Crystal & Symmetry & Functional & Remark & Volume [A^3/atom] & experimental value \\
\hline
Au1 Cu1 Ga2 O4 & P-6m2 & DFT-PBEsol & - & 11.4 & - \\
AgZn2BO4 & I222 & DFT-r2SCAN & - & 10.4 & - \\
Fe8 La1 Ni1 Y2 & R3m & DFT-r2SCAN & - & 16.0 & - \\
Li1 Na1 S1 Se3 V2 & C2/m & DFT-HSE06 & - & 16.9 & - \\
DyAl3 & Pm-3m & SevenNet-l3i5 (machine-learned potential) & - & 19.3 & - \\
As1 Cd2 Cs1 Rb1 Sb1 & P1 & DFT-PBEsol & - & 32.1 & - \\
CdVO3 & P-1 & r²SCAN+D3(BJ) & doubtful & 13.5 & CdVO3 (Pnma): volume = 13.39 Å³/atom (diffraction) \\
YPd2Si & P63/mmc & DFT-r2SCAN & - & 18.0 & - \\